Experiment gives C (Fd-3m) a smallest direct gap of 7.3 eV (diamond). Calculations on cubic diamond (C) with PBE0@PBE yield a theoretical direct band gap of 7.635 eV. With GGA-PBEsol, we obtain for a neutral Ni monovacancy in cubic cobalt nickel silicide CoNi3Si8 (space group Pm-3m) (24-atom cell, μi = μi(pure element)) (remark: doubtful: it includes the strain energy of another functional's geometry) an energy of formation of 2.8 eV. As measured, SnSb2Te4 (R-3m) has a volume of 31.94 Å³/atom (diffraction). With r2SCAN+rVV10, we obtain for rhombohedral SnSb2Te4 (space group R-3m) a cell volume per atom of 33 Å³ per atom. With GGA-PBE, we obtain for a neutral Mg vacancy (site 1 of 2) in MgZn3O4 (space group Cm) (32-atom cell) (remark: doubtful: the moment doesn't fit the electron count, so bands are partly filled on this k-mesh) a net spin magnetic moment per cell of 1.754 Bohr magnetons and a maximum local spin moment of 0.357 Bohr magnetons. Calculations on FeB-type HfSi(1 0 0) (space group Pnma) (t_film = 10.3 Å) with LDA (VWN) yield a density of states within about 0.2 eV of the Fermi energy of 0.551 states/eV per atom. Calculations on ZnSiN2 (space group R3m) with PET-OMAD-S (machine-learned potential) yield a frequency of the lowest Γ-point optical mode (negative values denote imaginary frequencies) of 173.0 cm⁻¹. In the lab, ZrN (Fm-3m) shows a volume of 11.99 Å³/atom (diffraction). Calculations on hexagonal zirconium nitride ZrN (space group P63/mmc) with GGA-PBE yield a cell volume per atom of 12 Å³ per atom. With GGA-PBEsol, we obtain for monoclinic Ni-Cu compound NiCu (space group C2/m) (remark: doubtful) a degree of spin polarisation around EF of -40.90 %. Calculations on an Al-for-Mg substitution (site 2 of 3) in trigonal Cd3Mg3SeTe5 (space group P3m1) (substituted fraction x = 1/9) with r²SCAN yield a cell length a of 4.564 Å, a cell length c of 22.20 Å, an average nearest-neighbor distance at the 4-coordinate dopant site of 2.731 Å and a ΔV_atom/V_atom of 0.110 %. Calculations on a neutral interstitial H atom in trigonal scandium indium aluminum nitride ScInAlN3 (space group P3m1) (cell size N_atoms = 24) with HSEsol (remark: doubtful) yield a net spin magnetic moment per cell of 0.000 Bohr magnetons and a maximum local spin moment of 0.000 Bohr magnetons. With r²SCAN, we obtain for a Hg-for-Al substitution in cubic ordered Al0.25Ga0.75As (space group Pm-3m) (substituted fraction x = 1/4) a substitutional energy of 1.2 eV. Calculations on orthorhombic ordered Ta0.5Nb0.5P(1 0 0) (space group Imm2) (t_film = 10.0 Å) with HSE yield a theoretical Eg of 0.0 eV.